Compound & Space group & System & Method & Remark & Result & expt. \\
\hline
Bi$_3$Nb$_{12}$WO$_{36}$ (bismuth niobium tungsten oxide) & P1, #1 & - & r2SCAN meta-GGA & - & ρ 6.18 g/cc; energy above the lowest-energy combination of other phases 77 meV per atom; atomisation energy per atom 6.32 eV per atom & - \\
Bi2Se3 & R-3m & - & DFT-LDA & - & volume 27.2 Å^3/atom & volume = 28.38 Å³/atom (diffraction) \\
ordered In$_{0.25}$Al$_{0.75}$Sb & P$\bar{4}$3m, #215 & - & r2SCAN+rVV10 & - & ΔH$_f$ -0.22 eV per atom & - \\
CaLa4N4 & I4/m & (101) surface & r2SCAN meta-GGA & - & specific surface energy 0.68 J m⁻² & - \\
ordered MgSe$_{0.8}$S$_{0.2}$ & Cmc2$_1$, #36 & ion: Mn2+ & r2SCAN+U, scaled to measurement & - & Mn²⁺ emission energy (r2SCAN+U) 2.381 eV & - \\
Pd$_5$Te (palladium telluride) & C2/m, #12 & - & RPBE & +1.44 eV on another face & RPBE ΔE$_{ads}$(*O) 1.696 eV & - \\
BiFe(BO$_3$)$_2$ & R$\bar{3}$, #148 & - & harmonic phonons (r2SCAN+U, with PBEsol+U's Born charges) & - & minimum Γ-point optical phonon frequency using r2SCAN with a Hubbard U correction (imaginary modes negative) 116 1/cm; max. phonon frequency at q = 0 (r2SCAN+U, without NAC) 1236 1/cm; min ω$_{ph}$(q) over cell-doubling q (r2SCAN+U, < 0 if imaginary) 51 1/cm; imaginary soft-mode frequency from r2SCAN with a Hubbard U correction (most negative value, 0 if none) 0 1/cm; maximum phonon frequency ω$_{max}$ calculated with r²SCAN+U 1336 1/cm; average vibrational frequency from r2SCAN with a Hubbard U correction 498 1/cm & - \\
B32 sodium thallide & - & - & r2SCAN meta-GGA & - & shear modulus G 9 GPa; elastic modulus (E) 25 GPa & - \\
K$_4$U$_3$O$_{10}$ (potassium uranium oxide) & I4/mmm, #139 & - & r2SCAN meta-GGA & - & magnetic moment 0.00 Bohr magnetons per atom & - \\
BiInO$_2$ (bismuth indium oxide) & Imma, #74 & - & r2SCAN+rVV10 & - & bulk elastic modulus 34 GPa & - \\
Co$_4$GaGe$_3$ (cobalt gallium germanide) & R3, #146 & (01$\bar{1}$2) face, slab: large & r2SCAN meta-GGA & - & oxygen adsorption energy calculated with the r²SCAN functional -0.052 eV & - \\
RbIrS$_2$ (rubidium iridium sulfide) & R$\bar{3}$m, #166 & (10$\bar{1}$4) face & r2SCAN meta-GGA & - & specific surface energy 0.50 J m⁻² & - \\
Nb$_3$Ru$_5$B$_2$ (niobium ruthenium boride) & P4/mbm, #127 & - & r2SCAN meta-GGA & - & bulk elastic modulus 288 GPa & - \\
ScIn$_{15}$Sb$_{16}$ (scandium indium antimonide) & Cm, #8 & (010) face & r2SCAN+rVV10 & - & specific surface energy 0.50 J m⁻² & - \\
chalcopyrite AgAlSe2 & I-42d & - & r2SCAN+rVV10 & - & CBM effective mass 0.17 m_0 & - \\
ordered Cd$_{0.25}$Zn$_{0.75}$S & P$\bar{4}$3m, #215 & - & r2SCAN+rVV10 & - & magnetic moment 0.00 Bohr magnetons per atom & - \\
YIn(BO$_3$)$_2$ & R$\bar{3}$, #148 & - & HSE06 hybrid DFT & - & smallest vertical energy difference, up to 5 eV, between the electron band and the next band near the conduction band edge in HSE06 2.14 eV & - \\
Mg$_2$RhZn$_3$ intermetallic & R$\bar{3}$m, #166 & (10$\bar{1}$1) face & r2SCAN meta-GGA & - & E$_{vac}$ − E$_F$ 3.62 eV & - \\
Sr8Al7 & P213 & - & r2SCAN meta-GGA & the magnetic order is undecided & magnetic moment 0.19 Bohr magnetons per atom & - \\
Ag$_2$ZnGeTe$_4$ & I$\bar{4}$, #82 & $\mathrm{Al_{Ge}}$ & the study of a defect (r2SCAN+rVV10, against HSE06's band edges) & - & E$_f$(defect) at E$_F$ = (E$_V$ + E$_C$)/2 for the most favorable chemical potentials 0.16 eV & - \\
Sr2HfS4 & Pbca & - & r2SCAN meta-GGA & - & magnetic moment 0.00 Bohr magnetons per atom & - \\
Ca$_8$Mn$_{15}$SnSb$_{16}$ (calcium manganese tin antimonide) & Cm, #8 & element: Sn & a learned potential, harmonic, on a structure that the potential relaxed and DFT didn't & - & frequency of the softest zone-centre optic mode with a machine-learning interatomic potential (negative when imaginary) 38 1/cm; MLIP highest zone-center phonon frequency without the non-analytical correction 198 1/cm; phonon ω$_{min}$ over cell-doubling q (ML potential, < 0 if imaginary) 29 1/cm; largest imaginary phonon frequency from a machine-learning potential (given as negative, 0 if none) 0 1/cm; MLIP maximum phonon frequency 199 1/cm; MLIP-predicted mean phonon wavenumber 128 1/cm & - \\
KMo3Te3 & P63/m & (21-30) surface & r2SCAN+rVV10 & - & E$_{vac}$ − E$_F$ 3.64 eV & - \\
K$_2$Zn$_4$Mn$_2$Si$_4$O$_{15}$ & Imm2, #44 & - & HSE06 hybrid DFT & - & calculated VBM–CBM gap 3.13 eV & - \\
Cs$_2$PbO$_2$ (cesium lead oxide) & P$\bar{1}$, #2 & $\mathrm{Li_{Pb}}$ & the study of a defect (r2SCAN+rVV10, against HSE06's band edges, with one trapped carrier's self-interaction removed) & - & E$_f$(defect) at E$_F$ = (E$_V$ + E$_C$)/2 for the most favorable chemical potentials 0.96 eV & - \\
Th$_2$FeB$_{10}$ (thorium iron boride) & Pbam, #55 & - & r2SCAN meta-GGA & - & ρ 7.90 g/cc; energy above the lowest-energy combination of other phases -57 meV per atom; atomisation energy per atom 6.65 eV per atom; N(E$_F$) 0.22 per eV per atom & - \\
ZrNb$_2$C$_2$ (zirconium niobium carbide) & R$\bar{3}$m, #166 & - & r2SCAN meta-GGA & - & ρ 7.29 g/cc; atomisation energy per atom 7.51 eV per atom; N(E$_F$) 0.227 per eV per atom & - \\
NaBiO$_2$ (sodium bismuth oxide) & C2/c, #15 & - & r2SCAN+rVV10 & - & elongation of the equilibrium morphology 1.32; flatness of the minimum-surface-energy crystal shape 1.24; surface area fraction of the dominant form on the equilibrium crystal shape 29 %; weighted surface energy of the Wulff shape 0.47 J m⁻²; 5 nm particle formation energy -1.465 eV per atom; Wulff crystal sphericity 0.90 & - \\
Mg$_4$Zr intermetallic & C2/m, #12 & - & r2SCAN meta-GGA & - & shear modulus G 28 GPa; elastic modulus (E) 72 GPa & - \\
Mg$_3$TiO$_2$(BO$_3$)$_2$ & Pmc2$_1$, #26 & - & HSE06 hybrid DFT & - & calculated minimum direct band gap 4.15 eV & - \\
NdVO3 & P21/m & - & r2SCAN+U & - & volume 11.9 Å^3/atom & NdVO3 (Pm-3m): volume = 11.77 Å³/atom (diffraction) \\
AgBiP$_2$Se$_6$ & R$\bar{3}$, #148 & (0001) face & the study of adsorption in HSE06+D4 (starting from r2SCAN+rVV10's structures) & - & ΔE_H* (HSE06+D4) 1.26 eV & - \\